DFT-LDA run on argyrodite (Ag₈GeS₆) (remark: it relaxed far from the starting structure) finished: volume per atom = 18.4 Å^3/atom [experimental value: volume = 19.99 Å³/atom (diffraction)]
RPBE run on Cs₂In₂(Te₄O₁₀)(TeO₃)₂ in P1̄ finished: volume per atom = 21.2 Å^3/atom [experimental value: volume = 17.95 Å³/atom (298 K, diffraction)]
PBEsol, at 300 K with vibrations, on the crystal relaxed again in that run on chromite (FeCr₂O₄) finished: volume per atom = 10.2 Å^3/atom [experimental value: volume = 10.50 Å³/atom (diffraction)]
revPBE+D3 run on cubic aluminium arsenide finished: volume per atom = 22.4 Å^3/atom [experimental value: volume = 22.67 Å³/atom (diffraction)]
B3LYP run on monoclinic GaTe in C2/m (remark: it relaxed far from the starting structure) finished: volume per atom = 47.6 Å^3/atom [experimental value: volume = 29.94 Å³/atom (diffraction)]
BEEF-vdW run on Na2WO4 in Fd-3m finished: volume per atom = 14.2 Å^3/atom [experimental value: volume = 13.59 Å³/atom (298 K, diffraction)]
DFT (PBEsol) run on BaNd₂Ti₃O₁₀ in P2₁/m (remark: it relaxed far from the starting structure) finished: volume per atom = 12.9 Å^3/atom [experimental value: volume = 12.99 Å³/atom (diffraction)]
rev-vdW-DF2 run on Tl₄PbTe₃ in I4/mcm finished: volume per atom = 32.8 Å^3/atom [experimental value: volume = 31.96 Å³/atom (diffraction)]
MACE-MPA-0 (a learned potential that was trained on PBE), at its own relaxed structure and not DFT's run on rock-salt titanium(IV) carbide finished: volume per atom = 10.2 Å^3/atom [experimental value: volume = 10.13 Å³/atom (diffraction)]
optB88-vdW run on cubic trihafnium tetranitride finished: volume per atom = 10.8 Å^3/atom [experimental value: volume = 10.75 Å³/atom (diffraction)]
r2SCAN0 run on Cs₂HgSn₃S₈ in P2₁2₁2₁ finished: volume per atom = 32.0 Å^3/atom [experimental value: volume = 30.25 Å³/atom (293 K, diffraction)]
r2SCANh run on K₃NaSn₃Se₈ in P4/nbm finished: volume per atom = 31.1 Å^3/atom
vdW-DF-cx run on SrAuSi₃ in I4mm finished: volume per atom = 19.2 Å^3/atom
LAK run on Ca₅(BO₃)₃F in Cm finished: volume per atom = 12.7 Å^3/atom [experimental value: volume = 12.59 Å³/atom (diffraction)]
MACE-MPA-0 (a learned potential that was trained on PBE), at its own relaxed structure and not DFT's run on B2 ScAl in Pm-3m finished: volume per atom = 19.6 Å^3/atom
PBE+U run on YbVO4 in I41/amd finished: volume per atom = 13.4 Å^3/atom [experimental value: volume = 12.87 Å³/atom (diffraction)]
r2SCAN+rVV10 run on zinc-blende aluminum monophosphide finished: volume per atom = 20.5 Å^3/atom
DFT (r2SCAN) run on rhombohedral dibismuth triselenide finished: volume per atom = 30.2 Å^3/atom [experimental value: volume = 28.38 Å³/atom (diffraction)]
r2SCANh run on Na₃MoO₄Cl in P4/nmm finished: volume per atom = 16.3 Å^3/atom [experimental value: volume = 16.66 Å³/atom (296 K, diffraction)]
r2SCANh run on CrB-type scandium monosilicide finished: volume per atom = 18.0 Å^3/atom
B3LYP run on Heusler Ru₂MnSi finished: volume per atom = 13.2 Å^3/atom
B3LYP run on pyrite-type platinum diarsenide finished: volume per atom = 18.8 Å^3/atom [experimental value: volume = 17.70 Å³/atom (diffraction)]
rev-vdW-DF2 run on alpha-silver gallate in R3̄m finished: volume per atom = 12.2 Å^3/atom [experimental value: AgGaO2 (Pna21): volume = 13.59 Å³/atom (293 K, diffraction)]
rev-vdW-DF2 run on K3Nb2AsSe11 in Cc finished: volume per atom = 27.5 Å^3/atom [experimental value: volume = 27.76 Å³/atom (diffraction)]
DFT (PBE) run on Fe₂MnGa in Fm3̄m finished: volume per atom = 11.5 Å^3/atom
r2SCAN+D3 run on Re₂Al in I4/mmm finished: volume per atom = 14.0 Å^3/atom
hybrid DFT (HSE06) run on CsErZnTe₃ in Cmcm finished: volume per atom = 36.7 Å^3/atom [experimental value: volume = 35.01 Å³/atom (153 K, diffraction)]
HSE06+D3 run on NaInO₂ (sodium indate) in R3̄m finished: volume per atom = 11.9 Å^3/atom
DFT (PBEsol) run on In₄Se₃ (tetraindium triselenide) in Pnnm finished: volume per atom = 27.0 Å^3/atom
PET-MAD (a learned potential that was trained on r2SCAN), at its own relaxed structure and not DFT's run on stibnite Sb2S3 in Pnma finished: volume per atom = 26.1 Å^3/atom [experimental value: volume = 24.36 Å³/atom (diffraction)]
vdW-DF2 run on Ba2InSbSe5 in Cmc21 finished: volume per atom = 33.6 Å^3/atom [experimental value: volume = 29.56 Å³/atom (153 K, diffraction)]
RPBE run on OsO₂ (osmium(IV) oxide) in P4₂/mnm finished: volume per atom = 11.1 Å^3/atom [experimental value: volume = 10.75 Å³/atom (diffraction)]